Simulation summary

AgAuTe in Cmcm, -1.5% uniaxial strain along [001]
functional: DFT (PBEsol)
atomic volume: 24 Å³/atom

WSSe, sheet
functional: r2SCAN meta-GGA
remark: doubtful
ionization potential: 6.0 eV

CoAl in R-3m, spins alternating (0001) planes
functional: DFT (PBE)
D(E) averaged from about 0.4 eV below to about 0.4 eV above E_F: 0.872 states/eV per atom
largest single-site spin moment (m_max): 0.788 Bohr magnetons
total energy with respect to the ferromagnetically initialised solution: -8.27 meV per Co atom

ordered Al0.2Sc0.8N in I4/m, under uniaxial strain of +1.5% in the [001] direction
functional: DFT (PBEsol)
unit-cell edge length a: 6.925 Å
c-axis length: 4.495 Å
density: 4.264 g cm⁻³
average nearest-neighbor distance: 2.148 Å
minimum first-shell coordination distance d_min of Sc: 2.177 Å
maximum distance from Sc to its first-shell neighbors: 2.258 Å

Fe1 La1 O3 in Pm-3m
functional: optB86b-vdW
D(E) averaged from about 0.2 eV below to about 0.2 eV above E_F: 0.528 states/eV per atom
electron spin polarization in an energy window around E_F: -67.35 %
largest single-site spin moment (m_max): 2.271 Bohr magnetons
experimental value: Fe1 La1 O3 (Pnma): ordered moment 3.77 μB (powder, for Fe, time-of-flight neutron diffraction)

ordered Mg0.5Zn0.5O in P3m1, (0001) in-plane biaxial strain of +2%
functional: GW (G₀W₀@PBE)
calculated minimum vertical band gap: 3.511 eV
experimental value: Mg0.5Zn0.5O (alloy, P63mc): band gap 4.5 eV (film)

Mo3 Se1 Te7 W1, 2D slab, biaxially strained in plane by +1.5%
functional: DFT (PBEsol)
D(E) averaged from about 0.2 eV below to about 0.2 eV above E_F: 0.288 states/eV per atom
elastic strain energy: 4.843 meV/atom
average in-plane stress (tensile positive): 3.233 N/m

Mo1 Se2, 2D slab, +2.4% in-plane uniaxial strain perpendicular to the shortest lattice vector, other dimensions fixed
functional: DFT-LDA
EA: 3.9 eV